According to GGA-PBEsol, the hafnium titanium oxide Hf2Ti2O (#123) (remark: without LO-TO splitting) has a highest zone-center phonon frequency of 498 cm-1.
Measurements on unstrained WF5 (C2/m) find a highest zone-centre phonon of 751 cm⁻¹ (powder, 295 K, ATR infrared spectroscopy). At the r²SCAN+rVV10 level, WF5 (C2/c) (+2.4% biaxial strain in the (001) plane, other dimensions held) (remark: without LO-TO splitting) shows a highest zone-center phonon frequency of 727 cm-1.
At the PET-OMAD-S (machine-learned potential) level, Y2HfTi3Ir4 intermetallic (#21) (under uniaxial strain of +1.6% in the [100] direction) (remark: without LO-TO splitting) shows a highest zone-center phonon frequency of 318 cm-1.
According to r²SCAN, PoAlGaS4 (#82) (remark: without LO-TO splitting) has a highest zone-center phonon frequency of 475 cm-1.
As measured, unstrained MnS2 (pyrite, Pa-3) has a highest zone-centre phonon of 480 cm⁻¹ (powder, Raman scattering in diamond anvil cell). According to r²SCAN+rVV10, the manganese sulfide MnS2 (#166) (+1.2% biaxial strain parallel to (0001)) (remark: without LO-TO splitting) has a highest zone-center phonon frequency of 377 cm-1.
According to vdW-DF3-opt1, B19 TiPt (#51) (under uniaxial strain of +4.5% in the [001] direction) (remark: without LO-TO splitting) has a highest zone-center phonon frequency of 258 cm-1.
At the r²SCAN+D3(BJ) level, Sn3TeSe8 (R-3m) (+1.5% shear strain between [11-20] and [0001]) (remark: without LO-TO splitting) shows a highest zone-center phonon frequency of 249 cm-1.
At the r²SCAN+rVV10 level, CaGe3S4 (#6) (-2.4% biaxial strain parallel to (010)) (remark: doubtful: this method may have relaxed the cell to another structure than the given one; without LO-TO splitting) shows a highest zone-center phonon frequency of 366 cm-1.
According to GGA-PBEsol, the barium scandium silver oxide Ba2ScAgO4 (#123) (remark: without LO-TO splitting) has a highest zone-center phonon frequency of 620 cm-1.
According to rVV10, ordered BeCl1.5I0.5 (#8) (remark: without LO-TO splitting) has a highest zone-center phonon frequency of 632 cm-1.
At the DFT-LDA level, LaHgSbO (#129) (remark: without LO-TO splitting) shows a highest zone-center phonon frequency of 372 cm-1.
According to rVV10, PdSnSeS2 (C2/m) (remark: without LO-TO splitting) has a highest zone-center phonon frequency of 341 cm-1.
According to PET-OMAD-S+D3(BJ) (machine-learned potential), Al7As2Sb5 (#160) (remark: without LO-TO splitting) has a highest zone-center phonon frequency of 361 cm-1.
At the HSE12s+SOC level, MoZn2Ga intermetallic (#123) (remark: without LO-TO splitting) shows a highest zone-center phonon frequency of 243 cm-1.
According to optB88-vdW, Ni2AgZn intermetallic (#225) (under 16 GPa) (remark: without LO-TO splitting) has a highest zone-center phonon frequency of 264 cm-1.
At the GGA-PBEsol level, the tantalum molybdenum tin phosphide Ta3MoSnP3 (#38) (remark: without LO-TO splitting) shows a highest zone-center phonon frequency of 381 cm-1.